First-principles data

Calculations on uranium borocarbide (Cmcm, orthorhombic) (+2.4% biaxial strain in the (001) plane, other dimensions held) with HSE06 yield an electronic density of states near the Fermi level (within about 0.2 eV) of 0.591 states/eV per atom, an energy relative to the unstrained structure of 25.66 meV/atom and an average in-plane stress (tensile positive) of 14.20 GPa.

With PBEsol, we obtain for Mn6S4SeTe (Cm) (remark: not the ground state) an electronic density of states near the Fermi level (within about 0.4 eV) of 0.625 states/eV per atom, a near-EF spin polarization of -21.44 % and a maximum spin magnetic moment on a single atom of 4.189 μB.

With B1WC, we obtain for TlH2N (P2_1/m, monoclinic) (+0.5% biaxial strain in the (001) plane) a calculated energy gap of 1.5 eV.

With PBEsol+DMFT, we obtain for SnMo2S6 (P-3m1, trigonal) (on the lattice of Zr2SnS6) a highest long-lived on-site d-electron moment in the paramagnetic (PM) phase of 1.254 μB, a largest instantaneous d-shell magnetic moment of 2.164 μB and a quasi-particle mass in units of the bare band mass of 2.254.

With r²SCAN+D3(BJ), we obtain for MoTaNb2Se8 (Pmm2, orthorhombic) a density of 6.941 g/cm^3, a ⟨dNN⟩ of 2.571 angstrom, a cell length a of 3.420 angstrom, a unit-cell edge length b of 12.90 angstrom, a c-axis length of 5.934 angstrom and a mean distance between the tantalum site and the 6 closest atoms of 2.581 angstrom.

With PBEsol, we obtain for RePt3O6 (Cmmm) a V/N of 11 Å^3/atom.

Calculations on CdAlAg10 (C2/m, monoclinic) (-1.5% biaxial strain in the (010) plane) with PET-OMAD-S (machine-learned potential) yield a V/N of 16 Å^3/atom.

Calculations on RuZn (Pm-3m) with vdW-DF-cx+SOC (remark: doubtful) yield a net spin moment of 0.3 μB per atom.

Calculations on TaV3Cu4 (Pmm2) with r²SCAN yield a calculated energy gap of 0.0 eV.

With WC, we obtain for IrGe (P6_3/mmc, hexagonal) (remark: doubtful: it includes the strain energy of another functional's geometry) a ΔE (vs. Pnma phase) of 59.15 meV/atom.

Calculations on Al5Ni4Cu (P3m1, trigonal) (at 2 GPa) with r²SCAN+rVV10 yield an electronic density of states near the Fermi level (within about 0.2 eV) of 0.486 states/eV per atom.

Calculations on CdPb3S2Se2 (R3m, rhombohedral) (-0.75% biaxial strain in the (11-20) plane) with vdW-DF-cx yield a directional harmonic mean hole mass ⟨1/mh*⟩⁻¹ of 0.250 m_0, an energy relative to the unstrained structure of 0.847 meV/atom and an average in-plane stress (tensile positive) of -0.702 GPa.

Calculations on Co5SnAs2 (Immm) with r²SCAN yield a density of 8.776 g/cm^3, a ⟨dNN⟩ of 2.349 angstrom, a cell length a of 3.547 angstrom, a unit-cell edge length b of 5.482 angstrom, a c-axis length of 10.96 angstrom and a mean first-shell distance ⟨R⟩ for the Co site of 2.580 angstrom.

Calculations on Pt7Ni2 (Fmmm, orthorhombic) with PET-OMat-S (machine-learned potential) yield a bulk modulus B of 227 GPa.

Calculations on HfSn2GeO8 (Cmmm) with PBEsol yield an ε(0) of 17.

Calculations on CuAl3W10Ti2 (Fmm2, orthorhombic) (+4.5% biaxial strain in the (001) plane, other dimensions held) with r²SCAN yield an electronic density of states near the Fermi level (within about 0.4 eV) of 0.777 states/eV per atom, an energy relative to the unstrained structure of 101.2 meV/atom and an average in-plane stress (tensile positive) of 21.10 GPa.

Calculations on GaWCl6 (F-43m, cubic) with HSE06 yield a heat of formation of -0.8 eV atom⁻¹.

Calculations on Pt2UGe2 (P4/nmm, tetragonal) with HSE06 (remark: doubtful: it includes the strain energy of another functional's geometry) yield a heat of formation of -0.9 eV atom⁻¹.

With r²SCAN+D3(BJ), we obtain for C6H4ClNO (P2_1, monoclinic) (at 1.5 GPa) (remark: doubtful) a unit-cell edge length b of 3.680 angstrom.

With HSE06, we obtain for Nb2Ag2MgBaO8 (P-3, trigonal) a calculated direct band gap of 4.316 eV.

Calculations on a 2D sheet of InB3N2P2 with GLLB-SC yield a calculated energy gap of 1.8 eV.

Calculations on Mo2Ta3Nb4 (P-3m1, trigonal) with MS1 yield a V/N of 17 Å^3/atom.

Calculations on CuNiY2 (P2_1/m, monoclinic) with r²SCAN yield a heat of formation of -0.3 eV atom⁻¹.

With PBEsol, we obtain for Sn2Ga4FeSc2 (I4/mmm, tetragonal) (+1.5% biaxial strain in the (001) plane) a V/N of 19 Å^3/atom.

With TASK, we obtain for 2H-tungsten telluride (-1.5% uniaxial strain along [11-20]) a calculated direct band gap of 1.214 eV.

With HSE06, we obtain for NaLiPb2S3 (Cm) a calculated energy gap of 1.8 eV.

Calculations on C26H18N4Ni (Cmc2_1, orthorhombic) (at 6 GPa) with r²SCAN+rVV10 yield a cell length a of 19.83 angstrom, a unit-cell edge length b of 12.20 angstrom, a c-axis length of 6.043 angstrom, a density of 2.023 g/cm^3, a ⟨dNN⟩ of 1.165 angstrom and a shortest bond length from C to its first coordination sphere of 1.078 angstrom. Measurements on C26H18N4Ni (Cmc21) find a = 20.428, b = 12.905, c = 6.973 Å (150 K, diffraction, on the paper's own axes).

With PBEsol, we obtain for SnInCu2 (Pmc2_1, orthorhombic) a calculated energy gap of 0.0 eV.

With AM05, we obtain for Cu3SbSe4 (I-42m, tetragonal) (+1% uniaxial strain along [001]) a V/N of 23 Å^3/atom. In the lab, unstrained Cu3SbSe4 (I-42m) shows a volume of 22.59 Å³/atom (diffraction).

With r²SCAN, we obtain for Y2Zr2Rh3 (R-3m) (+0.5% biaxial strain in the (0001) plane) a calculated energy gap of 0.0 eV.

With HSE06, we obtain for Ca6SSe3Te2 (C2/m, monoclinic) a V/N of 28 Å^3/atom.

With PBEsol, we obtain for Sc2CS (P-4m2, tetragonal) an electronic density of states near the Fermi level (within about 0.2 eV) of 0.136 states/eV per atom, a C11 of 144.7 GPa, a C12 of 43.21 GPa, a C13 of 79.25 GPa, a C33 of 146.2 GPa and a C44 of 21.80 GPa.